DFT results

DFT-PBEsol predicts that RbMgAgTe2 [I-4m2, tetragonal] has an elastic constant C33 of 35.82 GPa, an elastic constant C44 of 7.98 GPa, a polycrystalline Poisson's ratio ν (Hill average) of 0.298, a polycrystalline P-wave velocity of 2.718 km/s, a polycrystalline transverse sound velocity of 1.458 km/s and a Debye temperature from elastic constants of 154.7 K. DFT-PBEsol predicts that La2Rh3Ni [R-3m, rhombohedral] has an elastic constant C33 of 229.3 GPa, an elastic constant C44 of 35.16 GPa, an intraband plasma frequency ω_p (isotropic average) of 3.336 eV, a bare in-plane plasma frequency ω_p,ab of 3.395 eV, a Drude plasma energy ħω_p along the c axis of 3.214 eV and a directionally averaged resistivity–mean free path product of 17.41 10⁻¹⁶ Ω m². DFT-PBEsol predicts that ordered AlAs0.25Sb0.75 [I-42m, tetragonal] has an elastic constant C33 of 86.00 GPa, an elastic constant C44 of 39.87 GPa, a maximum zone-centre vibrational frequency of the computational cell of 346.8 cm-1, a polycrystalline Poisson's ratio ν (Hill average) of 0.272, a Vickers hardness (empirical model) of 4.696 GPa and a polycrystalline P-wave velocity of 4.892 km/s. DFT-HSE06 predicts that TaTi2Ru3 [P4/mmm, tetragonal] has an elastic constant C33 of 474.4 GPa, an elastic constant C44 of 108.4 GPa, a polycrystalline Poisson's ratio ν (Hill average) of 0.286, a polycrystalline P-wave velocity of 6.217 km/s, a polycrystalline transverse sound velocity of 3.403 km/s and a Debye temperature from elastic constants of 461.5 K. HISS gives Ba4AsBiO [I4mm, tetragonal] an elastic constant C33 of 63.75 GPa, an elastic constant C44 of 18.64 GPa, a maximum zone-centre vibrational frequency of the computational cell of 277.1 cm-1, a polycrystalline Poisson's ratio ν (Hill average) of 0.261, a polycrystalline P-wave velocity of 3.365 km/s and a polycrystalline transverse sound velocity of 1.913 km/s. DFT-PBEsol gives Ti4Cr [I4/m, tetragonal] an elastic constant C33 of 237.3 GPa, an elastic constant C44 of 34.40 GPa, a polycrystalline Poisson's ratio ν (Hill average) of 0.356, a polycrystalline P-wave velocity of 5.841 km/s, a polycrystalline transverse sound velocity of 2.759 km/s and a Debye temperature from elastic constants of 371.6 K. DFT-PBEsol gives InGa2AlAs4 [I-4] an elastic constant C33 of 98.61 GPa, an elastic constant C44 of 47.94 GPa, a polycrystalline Poisson's ratio ν (Hill average) of 0.264, a Vickers hardness (empirical model) of 5.601 GPa, a polycrystalline P-wave velocity of 4.802 km/s and a polycrystalline transverse sound velocity of 2.718 km/s. DFT-PBEsol gives LaNi2Al3 [P6/mmm, hexagonal] an elastic constant C33 of 195.0 GPa, an elastic constant C44 of 71.67 GPa, an intraband plasma frequency ω_p (isotropic average) of 4.787 eV, a bare in-plane plasma frequency ω_p,ab of 4.687 eV, a Drude plasma energy ħω_p along the c axis of 4.982 eV and a directionally averaged resistivity–mean free path product of 11.20 10⁻¹⁶ Ω m². DFT-PBEsol predicts that CaZrIr [P4/nmm, tetragonal] has an elastic constant C33 of 86.27 GPa, an elastic constant C44 of 8.12 GPa, an intraband plasma frequency ω_p (isotropic average) of 3.469 eV, a bare in-plane plasma frequency ω_p,ab of 4.001 eV, a Drude plasma energy ħω_p along the c axis of 2.022 eV and a directionally averaged resistivity–mean free path product of 13.32 10⁻¹⁶ Ω m². DFT-r2SCAN predicts that WC-type NbN has an elastic constant C33 of 808.4 GPa, an elastic constant C44 of 226.9 GPa, a polycrystalline Poisson's ratio ν (Hill average) of 0.222, a polycrystalline P-wave velocity of 8.816 km/s, a polycrystalline transverse sound velocity of 5.272 km/s and a Debye temperature from elastic constants of 784.4 K. When NbN (hexagonal epsilon-NbN, P63/mmc) is measured, the Poisson's ratio is 0.272 (ceramic, 300 K, ultrasonic interferometry), the longitudinal speed of sound is 8.77 km/s (ceramic, 300 K, ultrasonic interferometry) and the transverse speed of sound is 4.91 km/s (ceramic, 300 K, ultrasonic interferometry). When NbN (phase not stated) is measured, the Debye temperature is 309 K. DFT-HSE06 gives BaMgGa3 [I-4m2, tetragonal] an elastic constant C33 of 81.21 GPa, an elastic constant C44 of 46.14 GPa, a polycrystalline Poisson's ratio ν (Hill average) of 0.189, a polycrystalline P-wave velocity of 4.229 km/s, a polycrystalline transverse sound velocity of 2.620 km/s and a Debye temperature from elastic constants of 298.7 K. DFT-PBEsol gives Zr2Ti2BiSb [I4mm, tetragonal] an elastic constant C33 of 190.1 GPa, an elastic constant C44 of 27.32 GPa, a polycrystalline Poisson's ratio ν (Hill average) of 0.343, a polycrystalline P-wave velocity of 4.628 km/s, a polycrystalline transverse sound velocity of 2.261 km/s and a Debye temperature from elastic constants of 276.1 K. DFT-PBEsol gives HfNbZnC [P-3m1, trigonal] an elastic constant C33 of 219.1 GPa, an elastic constant C44 of 72.01 GPa, a polycrystalline Poisson's ratio ν (Hill average) of 0.267, a polycrystalline P-wave velocity of 5.189 km/s, a polycrystalline transverse sound velocity of 2.925 km/s and a Debye temperature from elastic constants of 392.0 K. HISS predicts that LaLuV2O8 [I-4m2, tetragonal] has an elastic constant C33 of 327.7 GPa, an elastic constant C44 of 46.06 GPa, a polycrystalline Poisson's ratio ν (Hill average) of 0.340, a polycrystalline P-wave velocity of 6.016 km/s, a polycrystalline transverse sound velocity of 2.965 km/s and a Debye temperature from elastic constants of 413.0 K. DFT-PBEsol predicts that Sc2RuCd2 [I4/mmm, tetragonal] has an elastic constant C33 of 88.37 GPa, an elastic constant C44 of 56.50 GPa, a polycrystalline Poisson's ratio ν (Hill average) of 0.305, a polycrystalline P-wave velocity of 4.419 km/s, a polycrystalline transverse sound velocity of 2.342 km/s and a Debye temperature from elastic constants of 292.0 K. DFT-HSE06 predicts that ScZrTi2Sb2 [I4mm, tetragonal] has an elastic constant C33 of 201.6 GPa, an elastic constant C44 of 65.37 GPa, a polycrystalline Poisson's ratio ν (Hill average) of 0.273, a polycrystalline P-wave velocity of 5.510 km/s, a polycrystalline transverse sound velocity of 3.081 km/s and a Debye temperature from elastic constants of 373.2 K. DFT-r2SCAN gives Sc3Au2Zn [P4/mmm, tetragonal] an elastic constant C33 of 129.4 GPa, an elastic constant C44 of 59.22 GPa, a polycrystalline Poisson's ratio ν (Hill average) of 0.312, a polycrystalline P-wave velocity of 4.308 km/s, a polycrystalline transverse sound velocity of 2.253 km/s and a Debye temperature from elastic constants of 280.9 K. DFT-PBEsol predicts that Y2ZnGeO6 [R-3, rhombohedral] has an elastic constant C33 of 204.8 GPa, an elastic constant C44 of 38.49 GPa, a polycrystalline Poisson's ratio ν (Hill average) of 0.348, a polycrystalline P-wave velocity of 5.787 km/s, a polycrystalline transverse sound velocity of 2.792 km/s and a Debye temperature from elastic constants of 418.7 K. DFT-PBEsol predicts that Li3PO4 [I-42m, tetragonal] has an elastic constant C33 of 107.3 GPa, an elastic constant C44 of 63.03 GPa, a polycrystalline Poisson's ratio ν (Hill average) of 0.256, a polycrystalline P-wave velocity of 7.335 km/s, a polycrystalline transverse sound velocity of 4.202 km/s and a Debye temperature from elastic constants of 653.4 K. DFT-HSE06 predicts that YRuAl [P-62m, hexagonal] has an elastic constant C33 of 154.6 GPa, an elastic constant C44 of 52.54 GPa, a polycrystalline Poisson's ratio ν (Hill average) of 0.354, a polycrystalline P-wave velocity of 5.128 km/s, a polycrystalline transverse sound velocity of 2.440 km/s and a Debye temperature from elastic constants of 308.0 K. DFT-HSE06 predicts that RbZnScBr6 [P312, trigonal] has an elastic constant C33 of 14.57 GPa, an elastic constant C44 of 5.02 GPa, a polycrystalline Poisson's ratio ν (Hill average) of 0.318, a polycrystalline P-wave velocity of 2.539 km/s, a polycrystalline transverse sound velocity of 1.312 km/s and a Debye temperature from elastic constants of 133.3 K. DFT-PBEsol predicts that ZrNbCGe [P-3m1, trigonal] has an elastic constant C33 of 287.4 GPa, an elastic constant C44 of 144.6 GPa, a polycrystalline Poisson's ratio ν (Hill average) of 0.257, a polycrystalline P-wave velocity of 6.558 km/s, a polycrystalline transverse sound velocity of 3.752 km/s and a Debye temperature from elastic constants of 502.6 K. DFT (LDA) gives WNi3In2 [P4/mmm] an elastic constant C33 of 224.1 GPa, an elastic constant C44 of 96.63 GPa, a polycrystalline Poisson's ratio ν (Hill average) of 0.353, a polycrystalline P-wave velocity of 4.794 km/s, a polycrystalline transverse sound velocity of 2.288 km/s and a Debye temperature from elastic constants of 319.4 K. HISS+SOC predicts that Rb3AuI2 [I4/mmm, tetragonal] has an elastic constant C33 of 23.71 GPa, an elastic constant C44 of 2.98 GPa, a polycrystalline Poisson's ratio ν (Hill average) of 0.281, a polycrystalline P-wave velocity of 2.045 km/s, a polycrystalline transverse sound velocity of 1.129 km/s and a Debye temperature from elastic constants of 102.3 K.